We ran PBE+D3(BJ) on CaMg2Bi2 (P-3m1) and found that its bulk elastic modulus is 40 GPa. In the lab, CaMg2Bi2 (P-3m1) shows a bulk modulus of 36 GPa (resonant ultrasound spectroscopy).
When TiMoS2Te2 (P-6m2) is calculated with LDA, the mean density of states in a window of roughly ±0.2 eV centred on EF is 0.656 states/eV per atom and the maximum atom-resolved spin moment is 0.000 Bohr magnetons.
When cubic ReVSr2S6 (Fm-3m) is calculated with PBEsol (remark: without LO-TO splitting), the maximum zone-center phonon frequency (no LO-TO splitting) is 484 1/cm.
When tetragonal TiZrSn2O6 (P4mm) is calculated with LDA, the volume is 13 Å³ per atom.
We ran PBEsol on a free-standing 2D crystal of In2BiSbTe6 (uniaxial strain of +2% parallel to the shortest primitive vector) (remark: doubtful: the gap is so narrow that the bands may be crossed or inverted) and found that its computed smallest valence-to-conduction band gap at the same k-point is 0.145 eV.
When spinel LiTi2O4 (Fd-3m) (+4.5% biaxial strain in the (001) plane) is calculated with PBE, the volume is 11 Å³ per atom. In the lab, unstrained LiTi2O4 (Fd-3m) shows a volume of 10.55 Å³/atom (diffraction).
When rhombohedral Zn2HgO3 (R3) (ε_biax = +3.6% in the (0001) plane) is calculated with SevenNet-0+D3(BJ) (machine-learned potential), the volume is 14 Å³ per atom.
When GaAlN2 (P3m1) is calculated with PBE, the shear modulus (VRH average) is 112.0 GPa, the modulus of elasticity (Hill average) is 279.2 GPa, the stiffness matrix element C11 is 348.9 GPa, the stiffness matrix element C12 is 119.8 GPa and the stiffness matrix element C13 is 86.45 GPa.
We ran PET-MAD-S 1.6+D3(BJ) (machine-learned potential) on trigonal In4Te2SeS (P3m1) (P3m1 ordered phase, 12% dissimilar pairs) and found that its E − E(P3m1 order, 25% unlike pairs) is 2.228 meV atom⁻¹.
We ran PBEsol on rhombohedral NaSbSe2 (R-3m) and found that its stiffness matrix element C33 is 53.35 GPa, its stiffness matrix element C44 is 23.15 GPa, its Poisson's ratio (Hill) is 0.255, its longitudinal sound speed in the polycrystalline material is 3.757 km/s, its aggregate shear-wave velocity VS is 2.155 km/s and its elastic Debye temperature θD is 242.7 K.
We ran PBE0@PBE on anatase HfO2 (ε_biax = -3% in the (001) plane) and found that its computed energy gap is 7.4 eV. In the lab, unstrained HfO2 (monoclinic, P21/c) shows a band gap of 5.7 eV.
We ran PBEsol on orthorhombic NbScO4 (Pmn2_1) and found that its volume is 11 Å³ per atom.